Calculated properties

Crystal & Space group & System & Theory & Result & observed \\
\hline
HfOsP & P31m & S substituting for P (next to 6 Hf and 3 Os), 1 in 9 & SCAN & density of states within about 0.4 eV of the Fermi energy 0.402 states/eV per atom & - \\
trigonal CsKCd₂Sb₂ & P-3m1 & neutral Sb monovacancy (V_Sb), calculated in a cell of 24 atoms & DFT (r2SCAN) & calculated energy separation between the highest filled and lowest empty states 0.000 eV & - \\
Ta2Nb & P-3m1 & (10-10) surface, 4.0 Å film & DFT (r2SCAN) & mean distance to the closest neighbouring atom 2.614 Å; film thickness (nucleus to nucleus) 2.366 Å; closest atom–atom distance 2.521 Å & - \\
rhombohedral GaTe & R-3m & free-standing 2D crystal, 3L & rVV10 & calculated Eg^dir 0.563 eV & GaTe (P63/mmc): smallest direct gap = 1.45 eV (film, optical transmission) \\